DFT results

BaEuZn₂Si₂ [No. 164] / DFT (r2SCAN) / mass density: 5.41 g cm⁻³ / decomposition energy (negative if stable): 3 meV/atom / atomisation energy per atom: 3.27 eV per atom / electronic DOS g(E_F): 0.42 per eV per atom
Cu3V2O8 [P21/c] / DFT (r2SCAN) / formation energy from the elements: -1.71 eV per atom
RhBe2 [Cmcm] / the RPA on formation and cohesion (on PBEsol's orbitals) / formation energy in the random phase approximation: -0.58 eV per atom / atomisation energy per atom within the random phase approximation (RPA): 4.51 eV per atom
RbTa(BO3)2 [R-3] / DFT (r2SCAN) / bulk modulus B_0: 61 GPa
Hg2CdZnPo4 [I-42m] / r2SCAN+rVV10 / atomic volume: 36.1 Å³/atom
Li₅FeN₂ [No. 71] / DFT (r2SCAN) / formation energy from the elements: -0.44 eV per atom
Ti7S12 [R-3] / a learned potential, which relaxed it where DFT didn't / MLIP equilibrium volume V_0: 18.25 Å³/atom / ΔE_f (MLIP-only relaxation): -1.431 eV per atom / energy above the convex hull after relaxation with a machine-learned potential alone: 58 meV/atom
V6Ge2C [P-62m] / DFT (r2SCAN) / formation energy from the elements: -0.43 eV per atom
P₈S₁₉ [No. 146] / r2SCAN+D4 / atomic volume: 29.7 Å³/atom
ilmenite CoMnO₃ / r2SCAN+U fit to orders, Monte Carlo / T_C from J_ij fitted to energies of spin configurations: 213 K [expt.: Curie temperature = 397 K (ilmenite)]
AlB2-type titanium diboride [No. 191] / r2SCAN+rVV10 / atomic volume: 8.5 Å³/atom [expt.: volume = 8.55 Å³/atom (diffraction)]
Rb₃CrCl₅ [No. 15] / r2SCAN+U (remark: the magnetic order is undecided) / maximum atomic magnetic moment μ_max: 3.41 μB / volume magnetization μ_0M: 0.17 T / energetic preference for ferromagnetism over the lowest-lying alternative ordering: 0.0 meV per magnetic atom